Calculated properties

zinc-blende BeS (F-43m) (-1% uniaxial strain along [110]) was studied in HSE, where its calculated min. direct gap equals 6.827 eV.
Within HSE, Y$_{2}$O$_{3}$ (Pbcn, no. 60) (under 20 GPa pressure) is found to have a calculated min. direct gap of 6.133 eV. Measurements on Y2O3 (Ia-3) at ambient pressure find a band gap of 5.6 eV (approximate).
KLiSO$_{4}$ (I$\bar{4}$, no. 82) (cell parameters taken from LiAgSO$_{4}$) was studied in r²SCAN, where its calculated min. direct gap equals 6.586 eV.
chalcopyrite GaCuSe$_{2}$ (I$\bar{4}$2d, no. 122) (uniaxial [100] strain of +1.6%) was studied in r²SCAN, where its calculated min. direct gap equals 0.540 eV. In experiments on unstrained GaCuSe2 (chalcopyrite, I-42d), the band gap is 1.67 eV.
Ga$_{2}$Cu$_{2}$Se$_{3}$S (C2, no. 5) (under 4 GPa pressure) was studied in MS1, where its calculated min. direct gap equals 0.779 eV. In experiments on CuGaS0.5Se1.5 (alloy, I-42d) at ambient pressure, the optical gap is 1.67 eV (absorption).
tetragonal MoSrO$_{4}$ was studied in HSE, where its calculated min. direct gap equals 5.247 eV.
Within DD-RSH-CAM, In2ZrBr6 (P-3m1) is found to have a calculated min. direct gap of 3.910 eV.
Within DSH, W$_{2}$CdBaO$_{8}$ (I$\bar{4}$m2, no. 119) is found to have a calculated min. direct gap of 6.587 eV.
InCa$_{2}$SbO$_{6}$ (C2/m, no. 12) ((100) in-plane biaxial strain of +1.6%, no out-of-plane cell relaxation) was studied in HSE, where its calculated min. direct gap equals 3.717 eV. In the lab, unstrained InCa2SbO6 (P21/c) shows a band gap of 4.5 eV (powder, diffuse reflectance).
Within HSE, Ga$_{3}$PAsBi (Imm2, no. 44) (cell parameters taken from Ga$_{3}$PAsSb) is found to have a calculated min. direct gap of 0.535 eV.
zinc-blende MgSe (F-43m) was studied in HSE12, where its calculated min. direct gap equals 3.954 eV. As measured, it has a band gap of 4.0 eV (zincblende).
Sr3In2O5Se (P4/mmm) was studied in HSE, where its calculated min. direct gap equals 1.884 eV.
AcSCl (F$\bar{4}$3m, no. 216) (biaxial ε$_{∥}$ = +0.5%, (111) plane) was studied in HSE, where its calculated min. direct gap equals 4.826 eV, its total energy per atom referenced to zero strain equals 0.336 meV per atom and its ⟨σ$_{∥}$⟩ (tension positive) equals 0.374 GPa.
PbZn4Te2Se3 (Cm) was studied in HSEsol+SOC, where its calculated min. direct gap equals 1.946 eV and its hole conductivity effective mass (directional harmonic mean) equals 0.653 m₀.
Within RS-DDH, Ta$_{2}$Sr$_{2}$O$_{7}$ (Cmcm, no. 63) (under 5 GPa pressure) is found to have a calculated min. direct gap of 5.127 eV. Experimentally, Ta2Sr2O7 (Cmcm) at ambient pressure has a band gap of 4.6 eV.
Within r²SCAN, Al$_{2}$CaTe$_{4}$ (P4/nbm, no. 125) (biaxial ε$_{∥}$ = -1%, (001) plane) is found to have a calculated min. direct gap of 1.886 eV.
AlGaInN$_{3}$ (Cm, no. 8) was studied in HSE, where its calculated min. direct gap equals 2.444 eV.
PtLi$_{2}$H$_{4}$ (I4/mmm, no. 139) was studied in r²SCAN, where its calculated min. direct gap equals 2.750 eV.
ordered In$_{0.5}$Al$_{0.5}$N (Pmn2$_{1}$, no. 31) (uniaxial [010] strain of -1.6%) was studied in DD-r2SCANH, where its calculated min. direct gap equals 2.635 eV. When In0.5Al0.5N (alloy, wurtzite, P63mc) is measured, the optical gap is 2.56 eV (film, sputtered on sapphire, degenerate n-type 10^20-10^21 cm-3, Burstein-Moss shifted).
Within BEEF-vdW, Ga$_{2}$AgLiTe$_{4}$ (I$\bar{4}$2m, no. 121) is found to have a calculated min. direct gap of 0.246 eV.
TeO$_{3}$ (R$\bar{3}$c, no. 167) (uniaxial [0001] strain of -1.6%) was studied in GGA-PBEsol (remark: doubtful: two programs disagree under PBEsol), where its calculated min. direct gap equals 1.345 eV.
Hg$_{2}$CdS$_{3}$ (Imm2, no. 44) (cell parameters taken from MgHg$_{2}$S$_{3}$) was studied in HISS, where its calculated min. direct gap equals 1.410 eV.
tellurantimony (Sb$_{2}$Te$_{3}$) (uniaxial [1$\bar{1}$00] strain of +1.6%) was studied in r2SCAN+D3(BJ), where its calculated min. direct gap equals 0.205 eV.
Within optB88-vdW, rock-salt BaO (Fm-3m) (+2.4% biaxial strain in the (001) plane, other dimensions held) is found to have a calculated min. direct gap of 2.114 eV. In experiments on unstrained BaO (NaCl type, Fm-3m), the smallest direct gap is 3.98 eV (single crystal, 2 K, direct gap at X point).
ordered In$_{2}$Sb$_{0.5}$As$_{2.5}$ (Imm2, no. 44) was studied in HSE, where its calculated min. direct gap equals 0.660 eV.
SnB$_{2}$TiS$_{6}$ (R$\bar{3}$, no. 148) (biaxial ε$_{∥}$ = +0.5%, (0001) plane) was studied in r²SCAN, where its calculated min. direct gap equals 0.538 eV.
Within HSE, AlBN$_{2}$ (Cm, no. 8) (under 1.5 GPa pressure) is found to have a calculated min. direct gap of 4.847 eV.
YScInN3 (P3m1) (-3% biaxial strain in the (0001) plane) was studied in LDA, where its calculated min. direct gap equals 1.644 eV.
InB3N4 (Cm) (-0.5% biaxial strain in the (001) plane) was studied in evGW@r2SCAN, where its calculated min. direct gap equals 1.815 eV.
ordered CdS$_{0.6}$Se$_{0.4}$ (R3m, no. 160) was studied in r²SCAN, where its calculated min. direct gap equals 1.126 eV.
Within HSE, AuLaBaS$_{3}$ (Cmcm, no. 63) (cell parameters taken from BaLaAgS$_{3}$) is found to have a calculated min. direct gap of 2.694 eV.
Within HSE, FrCdCl3 (Pm-3m) (+2.25% shear strain between [110] and [001]) is found to have a calculated min. direct gap of 3.516 eV.